DFT results

When CsRbBi2F8 (space group P2/m) is calculated with WC, the atomic volume is 18.5 Å³/atom. When CuSbF2Cl2 (space group Pmn21) is calculated with SevenNet-l3i5+D3(BJ) (machine-learned potential), the lowest zone-center optical phonon frequency (negative if imaginary) is -60.61 1/cm. When K2In2IClBr2 (space group P4mm) is calculated with DFT (PBEsol), the formation energy is -1.36 eV/atom. We ran r2SCAN meta-GGA on the Mo-Cu compound MoCu (space group R-3m) and found that its N(E) within ~0.2 eV of EF is 0.690 states/eV per atom and its average electron speed at the Fermi level is 6.113 10⁵ m/s. We ran r2SCAN meta-GGA on tetragonal zirconium trialuminide (P = 15 GPa) and found that its atomic volume is 15.4 Å³/atom. In the lab, ZrAl3 (I4/mmm) at ambient pressure shows a volume of 17.34 Å³/atom (diffraction). When beta-iron tetraphosphide (space group C2/c) (under biaxial strain of -4.5% in the (001) plane) is calculated with DFT (PBEsol), the maximum first-shell bond length around iron is 2.288 angstrom and the perpendicular strain ε⊥ along the (001) normal is 1.607 %. We ran DFT (PBEsol) on the indium aluminum nitride InAlN2 (space group P4/mmm) and found that its bulk modulus B is 212 GPa. We ran DFT (PBEsol) on AlBNAs (space group Pmm2) and found that its ρ_calc is 4.330 g/cc, its average nearest-neighbor distance is 1.816 angstrom, its lattice parameter along the a axis is 2.714 angstrom, its b is 3.564 angstrom, its c lattice constant is 5.024 angstrom and its mean As-site bond distance (CN = 2) is 2.168 angstrom. When WMo3Se2Te6 (space group P-6m2) ([11-20]–[1-100] shear strain: +3.38%) is calculated with DFT (PBEsol), the theoretical minimum direct band gap is 0.569 eV. When ZrSi3O8 (space group P2/m) is calculated with DFT (PBEsol), the ρ_calc is 4.653 g/cc, the average nearest-neighbor distance is 1.819 angstrom, the lattice parameter along the a axis is 4.340 angstrom, the b is 2.815 angstrom, the c lattice constant is 8.865 angstrom and the conventional unit cell angle β is 90.14 deg. When the zirconium titanium silicide ZrTi3Si8 (space group C222) (uniaxial [100] strain of +1%) is calculated with DFT (PBEsol), the N(E) within ~0.4 eV of EF is 0.346 states/eV per atom, the E(ε) − E(0) is 1.236 meV atom⁻¹ and the σ_uniaxial (tensile > 0) is 3.101 GPa. When the indium gallium telluride In3GaTe4 (space group P3m1) (under biaxial strain of -2% in the (0001) plane) is calculated with r2SCAN+D3(BJ), the perpendicular strain ε⊥ along the (0001) normal is 1.468 %. We ran r2SCAN meta-GGA on a 2D slab of Bi5SbSeTe8 (biaxial strain ε∥ = -2%) and found that its average nearest-neighbor distance is 3.045 angstrom, its thickness d from the bottommost to the topmost atom is 7.681 angstrom, its shortest Bi–neighbor distance in the first coordination shell is 3.027 angstrom and its maximum first-shell bond length around bismuth is 3.248 angstrom. When half-Heusler HfCoBi (space group F-43m) is calculated with r2SCAN meta-GGA, the lowest zone-center optical phonon frequency (negative if imaginary) is 149.8 1/cm. We ran PET-OMAD-S (machine-learned potential) on Sn2Ge3Se5 (space group C2/m) (under biaxial strain of -1% in the (001) plane) and found that its atomic volume is 23.1 Å³/atom. We ran DFT (PBE) on InAlNSb (space group R3m) (remark: doubtful) and found that its average electron speed at the Fermi level is 3.961 10⁵ m/s.